First-principles data

| compound | space group | case | method | result | experimental value |
|---|---|---|---|---|---|
| SrHfSb₆ | Cm | at 3 GPa | PBE | lattice constant a 9.177 Å; lattice constant b 8.431 Å; lattice constant c 5.845 Å; density 7.625 g/cm³; mean distance to the nearest neighbour 2.980 Å; shortest distance from Hf to its first shell of neighbours 2.962 Å | - |
| Ag₃Cu₃Sn₂ | Pm | - | PBEsol | lattice constant a 5.071 Å; lattice constant b 4.519 Å; lattice constant c 5.616 Å; density 9.704 g/cm³; mean distance to the nearest neighbour 2.734 Å; β of the conventional cell 91.56 ° | - |
| vanadium aluminum carbide MAX phase | - | - | r²SCAN | lattice constant a 2.886 Å; lattice constant c 13.12 Å; density 4.945 g/cm³; mean distance to the nearest neighbour 2.188 Å; shortest distance from V to its first shell of neighbours 2.009 Å; longest distance from V to its first shell of neighbours 2.009 Å | a = 2.91, c = 13.14 Å (powder, XRD), density = 4.81 g/cm³ (polycrystal) |
| copper peroxide | Fd3̄m | at 2 GPa | PBE | lattice constant a 8.196 Å; density 4.610 g/cm³; mean distance to the nearest neighbour 1.938 Å; shortest distance from Cu to its first shell of neighbours 1.938 Å; longest distance from Cu to its first shell of neighbours 1.938 Å; change in volume -2.874 % | - |